Computed values

formula  space group  case  functional  remark  result  observed
FeMgPdPt  No. 25  -  r²SCAN  -  density 10.76 g/cc; avg. NN distance rNN 2.671 Å; lattice constant a 3.549 Å; cell length b 11.41 Å; c lattice constant 5.819 Å  -
NO2SrTa  No. 46  -4.5% biaxial strain in the (001) plane  HSE  -  lattice constant a 5.453 Å; cell length b 5.478 Å; c lattice constant 8.494 Å; density 8.234 g/cc; avg. NN distance rNN 2.045 Å; minimum first-shell distance around Sr 2.479 Å  -
BiKSr  No. 129  -  GGA-PBEsol  -  193 nm extinction coefficient 1.246  -
CdO4TiV  No. 8  -  r²SCAN  -  density 5.860 g/cc; avg. NN distance rNN 2.012 Å; lattice constant a 10.62 Å; cell length b 3.041 Å; c lattice constant 5.678 Å; cell angle beta (conventional cell) 121.7 degrees  -
C3H9ClSi  No. 11  +2% biaxial strain in the (100) plane  HSE06+D3  -  computed energy gap 7.19 eV  -
36H-SiC  P3m1  +4.5% shear strain between [0001] and [11-20]  DD-RSH-CAM  -  computed energy gap 2.61 eV  unstrained SiC (3C): band gap = 2.3 eV (indirect; same value listed for 0 K and room temperature)
CsTaF6  R-3m  -  PET-MAD-S 1.6 (machine-learned potential)  -  C11 21.80 GPa; C12 8.69 GPa; C13 9.63 GPa; C33 18.45 GPa; C44 5.70 GPa  -
Ta2NbSbO10  Pm  +3% biaxial strain in the (010) plane  GGA-PBEsol  -  computed energy gap 1.60 eV  -
NiO6Sm2Zn  No. 12  -  GGA-PBEsol  -  density 7.971 g/cc; avg. NN distance rNN 1.966 Å; lattice constant a 9.215 Å; cell length b 5.277 Å; c lattice constant 5.432 Å; cell angle beta (conventional cell) 124.8 degrees  -
CoCu3Fe2  No. 6  at 4 GPa  GGA-PBEsol  -  magnetic moment per atom 1.07 μB/atom  -
AuO6ScSr2  No. 225  at 3 GPa  HSE  doubtful  electron effective mass m* 0.52 m₀  -
HfMnAu6  C2/m  +3.6% uniaxial strain along [010], other dimensions held  HSE  -  D(E) averaged from about 0.2 eV below to about 0.2 eV above EF 0.285 states/eV per atom; spin polarization around the Fermi energy 1.84 %; largest on-site spin moment 4.647 μ_B; E_strained − E_unstrained 11.36 meV atom⁻¹; uniaxial stress (tension positive) 5.504 GPa  -
C2Mn6O  No. 136  -  r²SCAN  -  density 6.184 g/cc; avg. NN distance rNN 1.972 Å; lattice constant a 4.756 Å; c lattice constant 8.777 Å; ⟨dNN⟩ (Mn site, 3-fold coordination) 2.001 Å  -
C5H16N2O10P2  No. 2  at 1 GPa  rVV10  -  atomic volume 8.4 Å³ per atom  C5H16N2O10P2 (P-1) at ambient pressure: volume = 8.76 Å³/atom (193 K, diffraction)
Ag3F7Ge  No. 160  -  TASK  -  computed minimum direct band gap 2.221 eV  -
BaO3Zr  No. 140  +4.5% shear strain between [110] and [001]  HSE  -  avg. NN distance rNN 2.258 Å; minimum first-shell distance around Zr 2.098 Å; longest center-to-vertex distance in the Zr coordination polyhedron 2.100 Å  -
SrSc2O4  Ama2  -  rigid-ion Morse (force field)  -  atomic volume 18.3 Å³ per atom  -
Ru6Si5Ti  No. 65  -1% uniaxial strain along [010]  r²SCAN  -  D(E) averaged from about 0.4 eV below to about 0.4 eV above EF 0.168 states/eV per atom; E_strained − E_unstrained 1.206 meV atom⁻¹; uniaxial stress (tension positive) -2.988 GPa  -
HfPt2S6  No. 12  -  r2SCAN+D3(BJ)  -  density 6.798 g/cc; avg. NN distance rNN 2.407 Å; lattice constant a 12.79 Å; cell length b 3.563 Å; c lattice constant 8.601 Å; cell angle beta (conventional cell) 108.5 degrees  -
Se2Si  No. 72  +1.5% uniaxial strain along [100], other dimensions held  r2SCAN+rVV10  -  computed minimum direct band gap 2.559 eV  -
Ta5Mn4Ni  P4/mmm  -  r2SCAN-L  -  computed energy gap 0.00 eV  -
CaLaGdCu6  P-6m2  -  GGA-PBEsol  -  lattice constant a 7.309 Å; c lattice constant 3.656 Å; density 7.044 g/cc; avg. NN distance rNN 2.619 Å  -
As2In7N3Sb2  No. 1  at 1.5 GPa  PBEsol+D3  -  computed energy gap 0.00 eV  -
Co4Hf3V  No. 123  -  GGA-PBEsol  without LO-TO splitting  highest phonon wavenumber at q = 0 (without LO–TO splitting) 248 cm⁻¹  -
CuO3Sr2  No. 71  +3% biaxial strain in the (100) plane  SevenNet-0 (machine-learned potential)  -  E_strained − E_unstrained 17.91 meV atom⁻¹; average of the two in-plane principal stresses (tension taken as positive) 6.098 GPa  -
Ag3SSe3Ta  No. 160  +2% biaxial strain in the (11-20) plane  HSE  -  c lattice constant 11.31 Å; density 5.130 g/cc; avg. NN distance rNN 2.457 Å; minimum first-shell distance around Se 2.450 Å; longest center-to-vertex distance in the Se coordination polyhedron 2.694 Å; strain along the (11-20) plane normal -1.749 %  -
ordered Ta0.5Nb0.5N  No. 164  -  r²SCAN  -  atomic volume 10.8 Å³ per atom  -
ordered Ba0.5Sr0.5BF5  No. 44  -  r²SCAN  -  lattice constant a 4.760 Å; cell length b 10.23 Å; c lattice constant 7.438 Å; density 4.002 g/cc; avg. NN distance rNN 1.721 Å  -
At2Ca  No. 164  +3% biaxial strain in the (0001) plane  r2SCAN+rVV10  -  atomic volume 44.9 Å³ per atom  -
W3Au  Pm-3n  -0.8% uniaxial strain along [111]  AM05  -  atomic volume 15.7 Å³ per atom  -
Mo2Se6W  No. 187  -1.5% biaxial strain in the (0001) plane  HSE06+D3  doubtful  hole eff. mass (directional harmonic avg.) 0.628 m₀  -
Cu3GeTe4  I-42m  -  HSE  -  D(E) averaged from about 0.2 eV below to about 0.2 eV above EF 0.413 states/eV per atom  -